DFT results

Formula, Space group, System, Functional, Remark, Theoretical Eg [eV], experiment
MgSc4Ir2, "R-3m, No. 166", -, optB86b-vdW, -, 0.00, -
Mg4PtCu3, P4/mmm, -, r²SCAN, -, 0.00, -
Cu3AsS4, Pmm2, -, HSE06, -, 0.00, Cu3AsS4 (Pmn21): band gap 1.24 eV
W4S6TeSe, "P1, No. 1", -, GFN1-xTB (tight binding), doubtful: it relaxed to a cell whose proportions differ from the given one's by over 8%, 1.22, -
C10H12N2O4, "P-1, No. 2", -, DD-r2SCANH, -, 6.85, -
NiAs-type scandium monotelluride, -, -2.4% [11-20] uniaxial strain, HSE12s, -, 0.00, -
MgLa2Cu3Al4, "P-4m2, No. 115", ε_biax = -1.2% in the (100) plane, HSE06, -, 0.00, -
Ti6O, "P-31m, No. 162", ε_biax = -3.6% in the (11-20) plane, HSE06, -, 0.00, -